HfV2B6 (space group R-3m); PBEsol; bulk elastic modulus: 279 GPa
LiBPbO4 (space group I-4); PBEsol; bulk elastic modulus: 77 GPa
HfZrCN (space group P3m1); PBEsol; bulk elastic modulus: 249 GPa
ordered In0.5Al0.5P (space group No. 156); PBEsol; bulk elastic modulus: 76 GPa
MgZnO2 (space group P4/mmm), +1.2% biaxial strain in the (001) plane; PBEsol; bulk elastic modulus: 163 GPa
B2 ruthenium aluminide (space group No. 221); PBEsol; bulk elastic modulus: 221 GPa [lab value: bulk modulus = 208 GPa (polycrystal, experimental column of Table 8)]
TiZr2N (space group No. 194); PBEsol; bulk elastic modulus: 141 GPa
AlBNP (space group P3m1), +1% uniaxial strain along [11-20]; PBEsol; bulk elastic modulus: 167 GPa
rock-salt magnesium selenide; PBEsol; bulk elastic modulus: 66 GPa [lab value: bulk modulus = 62.8 GPa (powder, energy-dispersive X-ray diffraction under pressure)]
Mg3CaO4 (space group No. 221); PET-OMAD-S (machine-learned potential); bulk elastic modulus: 142 GPa
Tc (technetium) (space group No. 225); LDA; bulk elastic modulus: 348 GPa [lab value: Tc (P63/mmc): bulk modulus = 288 GPa (X-ray diffraction in a diamond anvil cell to 67 GPa)]
In2GaAs2Sb (space group No. 119); PBEsol; bulk elastic modulus: 53 GPa
rhombohedral bismuth (space group No. 166); PBEsol; bulk elastic modulus: 39 GPa [lab value: bulk modulus = 31.5 GPa (298 K, isothermal)]
B1 lithium fluoride; LDA; bulk elastic modulus: 87 GPa [lab value: bulk modulus = 67.1 GPa]
AlBaGeH (space group No. 156), at p = 2 GPa; PBEsol; bulk elastic modulus: 59 GPa
rock-salt strontium selenide (space group No. 225); PBEsol; bulk elastic modulus: 45 GPa [lab value: bulk modulus = 45 GPa (powder, high-pressure X-ray diffraction)]